First-principles data

crystal & symmetry & system & experiment & method & volume [Å3/atom] \\
\hline
Pd5B2 & C2/c & - & volume 12.26 Å³/atom (diffraction) & r²SCAN & 12 \\
Zn3AgBa2 & Fmmm & - & - & r²SCAN & 29 \\
Ir3Si & Cmcm & - & - & r²SCAN & 14 \\
sillimanite (Al2SiO5) & - & - & volume 10.35 Å³/atom (diffraction) & r²SCAN & 10 \\
MgInAlTe4 & I-4 & - & - & r2SCAN+rVV10 & 34 \\
Sn24Ge7VTe32 & R3m & - & - & r2SCAN+rVV10 & 31 \\
Ge13Sb13Te32 & P1 & - & - & r2SCAN+rVV10 & 31 \\
BiSb2Te4 & R-3m & - & - & r2SCAN+D4 & 33 \\
WLa3Si6O18 & P3 & - & - & r²SCAN & 14 \\
AgYSe2 & P2_12_12_1 & - & - & r2SCAN+rVV10 & 25 \\
Hf2SiAs3 & P-4m2 & - & - & r2SCAN+rVV10 & 18 \\
Ga3Y5 & C2/c & nonmagnetic calculation & Ga3Y5 (P4/ncc): volume 25.85 Å³/atom (diffraction) & r²SCAN & 26 \\
Ga4Sc3La2 & P2_1/c & - & - & r2SCAN+rVV10 & 23 \\
NiBa16Ge16Si15 & R3 & - & - & r²SCAN & 26 \\
lautite (CuAsS) & Pnma & - & volume 19.35 Å³/atom (298 K, diffraction) & GGA-PBEsol & 19 \\
Al3NiZr2 & R-3m & - & - & r²SCAN & 17 \\